DFT results

formula & space group & system & functional & remark & result & expt. \\
\hline
rock-salt titanium nitride & - & +0.75% equibiaxial strain in (110) & PET-OMat-S (machine-learned potential) & without LO-TO splitting & highest zone-center phonon 485 cm⁻¹ & - \\
monoclinic Au$_{3}$Ag$_{3}$Sn$_{2}$ & Pm, monoclinic & - & PBE+D3 & doubtful & density of states within about 0.2 eV of the Fermi level 0.310 states/eV per atom & - \\
tetragonal InGa$_{2}$Sb$_{3}$ & I$\bar{4}$m2, tetragonal & -1.2% equibiaxial strain in (100) & DFT (PBEsol) & without LO-TO splitting & highest zone-center phonon 214 cm⁻¹ & - \\
tetragonal TiVO$_{4}$ & P$\bar{4}$2$_{1}$m, tetragonal & -1.5% equibiaxial strain in (100) & MACE-MPA-0 (machine-learned potential) & - & volume 10.4 Å³ per atom & - \\
cubic magnesium telluride & Fm$\bar{3}$m, cubic & - & HSE06@PBE & - & calculated band gap 1.10 eV & MgTe (phase not stated): band gap = 3.49 eV \\
orthorhombic HfNbCo$_{2}$Si$_{2}$ & Pmc2$_{1}$, orthorhombic & - & SevenNet-0 (machine-learned potential) & - & formation energy -0.81 eV per atom & - \\
SrTiO3 & P63/mmc & +1.2% biaxial strain in the (0001) plane & r2SCAN+D3(BJ) & - & volume 12.4 Å³ per atom & unstrained SrTiO3 (Pm-3m): volume = 11.91 Å³/atom (diffraction) \\
trigonal PtCu$_{2}$ & P$\bar{3}$m1, trigonal & - & PET-OMat-S (machine-learned potential) & - & lowest optical phonon at the zone centre (negative if imaginary) 80.47 cm⁻¹ & - \\